Measurements on La2O2S (P-3m1) find a formation enthalpy of -1724 kJ/mol (powder, average of compiled experimental values). According to HSE06, hexagonal La2O2S in P-3m1 has a heat of formation of -3.33 eV atom⁻¹.
At the r2SCAN level, Ti3V3Si2B in P-62m shows a heat of formation of -0.66 eV atom⁻¹.
According to HSE06+D3, TlCuZrS3 in Cmcm has a heat of formation of -1.15 eV atom⁻¹.
According to r2SCAN, Gd3AlO in P4/mbm has a heat of formation of -1.43 eV atom⁻¹.
Experimentally, V3Si (Pm-3n) has a formation enthalpy of -36 kcal/mol (298 K). According to r2SCAN, V3Si in P42/n has a heat of formation of -0.38 eV atom⁻¹.
According to r2SCAN+U, Ag2ZnO4 in I41/amd has a heat of formation of -0.52 eV atom⁻¹.
At the r2SCAN level, Li3Al2 in R-3m shows a heat of formation of -0.19 eV atom⁻¹.
According to r2SCAN, Y4O4S3 in Amm2 has a heat of formation of -3.17 eV atom⁻¹.
According to HSEsol, Mg4Mo2O9 in C2/c has a heat of formation of -2.45 eV atom⁻¹.
At the r2SCAN+rVV10 level, Cu2CdGeTe3Se in Cm shows a heat of formation of -0.24 eV atom⁻¹.
At the r2SCAN level, KTb2CuSe4 in Cmcm shows a heat of formation of -1.77 eV atom⁻¹.
According to r2SCAN, TbMn6Ge6 in P6/mmm has a heat of formation of -0.29 eV atom⁻¹.
According to r2SCAN+rVV10, KHgSb in P63/mmc has a heat of formation of -0.45 eV atom⁻¹.
At the r2SCAN level, orthorhombic SrIrO3 shows a heat of formation of -1.79 eV atom⁻¹.
In experiments on CdSe (P63mc), the formation enthalpy is -144.8 kJ/mol, or -0.7504 eV/atom. At the r2SCAN level, wurtzite CdSe in P63mc shows a heat of formation of -0.77 eV atom⁻¹.
According to r2SCAN+rVV10, LiSr3Tl in Cmcm has a heat of formation of -0.24 eV atom⁻¹.
At the r2SCAN level, NbV2B6 in P6/mmm shows a heat of formation of -0.76 eV atom⁻¹.
At the HSE06 level, anduoite (RuAs2) shows a heat of formation of -0.59 eV atom⁻¹.
At the r2SCAN level, ScRuZn2 in Fm-3m shows a heat of formation of -0.27 eV atom⁻¹.
At the r2SCAN level, Cu6ZnFe2Ge3S12 in I-4 shows a heat of formation of -0.51 eV atom⁻¹.
At the HSE06 level, Zn5TeSe4 in I-4m2 shows a heat of formation of -0.81 eV atom⁻¹.
According to r2SCAN+U, NaGaW2O8 in P2/c has a heat of formation of -2.24 eV atom⁻¹.
At the PBE0 level, zircon-type YVO4 shows a heat of formation of -3.18 eV atom⁻¹.
At the r2SCAN+rVV10 level, AgPd3S4 in P42/m shows a heat of formation of -0.36 eV atom⁻¹.
At the r2SCAN level, Fe2Pd5 in I4/mmm shows a heat of formation of -0.15 eV atom⁻¹.
At the r2SCAN level, Ca2FeAlPO3 in P4/nmm shows a heat of formation of -2.52 eV atom⁻¹.
Experimentally, MgO (Fm-3m) has a formation enthalpy of -143.84 kcal/mol (fcc, 298 K). At the r2SCAN level, rock-salt MgO shows a heat of formation of -3.00 eV atom⁻¹.
At the r2SCAN level, RbNaTa2O6 in P4/mmm shows a heat of formation of -2.86 eV atom⁻¹.
According to vdW-DF3-opt2, Rb2Zn2O3 in P21/c has a heat of formation of -1.46 eV atom⁻¹.
At the r2SCAN level, Ag2Au3Zn3 in Immm shows a heat of formation of -0.15 eV atom⁻¹.
At the r2SCAN+rVV10 level, NiP in Pbca shows a heat of formation of -0.48 eV atom⁻¹.
According to r2SCAN+rVV10, LaSbTe in P4/nmm has a heat of formation of -1.49 eV atom⁻¹.